orthorhombic Cs$_2$SnBrCl$_3$I$_2$ (#42) by r²SCAN -> theoretical minimum direct band gap 1.480 eV
NaCl-type magnesium telluride by PBEsol+SOC (remark: doubtful: the gap is so narrow that the bands may be crossed or inverted) -> theoretical minimum direct band gap 1.811 eV [lab value: MgTe (F-43m): band gap 3.5 eV (quoted in the Experimental column of Table 1)]
monoclinic Ba$_4$Y$_3$LuO$_{10}$ (#8), under biaxial strain of -2% in the (010) plane by EV93 -> theoretical minimum direct band gap 3.227 eV
rhombohedral Sr$_3$W$_2$O$_9$ (#166), fixed Ba$_3$W$_2$O$_9$ cell by r²SCAN -> theoretical minimum direct band gap 2.900 eV
monoclinic CsRb$_3$Br$_8$ (#8) by PBEsol -> theoretical minimum direct band gap 1.926 eV
monoclinic CsGaSe$_2$ (#5) by HSE06 -> theoretical minimum direct band gap 3.451 eV
rhombohedral InAlO$_3$ (#160), uniaxial strain ε = +0.5% along [11$\bar{2}$0] by DD-PBE0 -> theoretical minimum direct band gap 4.829 eV
monoclinic KNa$_2$POS$_3$ (#8) by revM06 -> theoretical minimum direct band gap 5.940 eV
tetragonal Cs$_2$AuCl (#123) by BEEF-vdW -> theoretical minimum direct band gap 2.946 eV
rhombohedral PtSn$_3$S$_8$ (#166) by DD-r²SCANH -> theoretical minimum direct band gap 2.215 eV
Cs2KOCl (P4/mmm) by HSE06 -> theoretical minimum direct band gap 1.633 eV
trigonal GaAl$_2$P$_3$ (#156), uniaxial strain ε = -0.8% along [0001] by HSE06 -> theoretical minimum direct band gap 2.961 eV
orthorhombic CsKCaBrI$_3$ (#44) by HISS -> theoretical minimum direct band gap 5.247 eV
trigonal Sc$_2$AlN$_3$ (#164), (0001)-plane biaxial strain: -1.5%, cell clamped out of plane by GW (G0W0@HSE06) -> theoretical minimum direct band gap 3.245 eV
monoclinic Na$_2$Ga$_2$OSe$_3$ (#5), uniaxial strain ε = +0.5% along [010] by HISS+SOC -> theoretical minimum direct band gap 3.439 eV
monoclinic MgZn$_5$CdSe$_7$ (#8) by HSE06 -> theoretical minimum direct band gap 2.281 eV
Ba3NBi (P63/mmc), on the lattice of Ba3NSb by HSE06 -> theoretical minimum direct band gap 1.438 eV
monoclinic nickel diarsenide (#15) by HSE06 -> theoretical minimum direct band gap 1.310 eV [lab value: NiAs2 (β, rammelsbergite, marcasite type, Pnnm): band gap 0.05 eV (ceramic, approximate thermal gap from 400-500 K data, sintered sample, resistivity versus temperature)]
orthorhombic Au$_2$SiSe$_3$ (#36), fixed Au$_2$SiS$_3$ cell by LDA -> theoretical minimum direct band gap 1.137 eV
tetragonal RbLiMgSe$_2$ (#119) by r²SCAN -> theoretical minimum direct band gap 3.373 eV
hexagonal Ba$_3$As$_2$Sb (#189) by PBEsol (remark: doubtful: the gap is so narrow that the bands may be crossed or inverted) -> theoretical minimum direct band gap 0.320 eV
Ga5P4Sb (Imm2) by r²SCANh -> theoretical minimum direct band gap 1.566 eV
tetragonal SrTiN$_2$ (#129) by evGW0@r²SCAN -> theoretical minimum direct band gap 2.285 eV [lab value: band gap 1.63 eV (polycrystal, optical absorption edge)]
monoclinic SrGeNb$_2$O$_8$ (#12), under biaxial strain of -1% in the (001) plane by HSE06 -> theoretical minimum direct band gap 5.903 eV, strain-induced change in total energy 1.249 meV atom⁻¹, half-trace of the in-plane stress tensor (compression negative) -1.300 GPa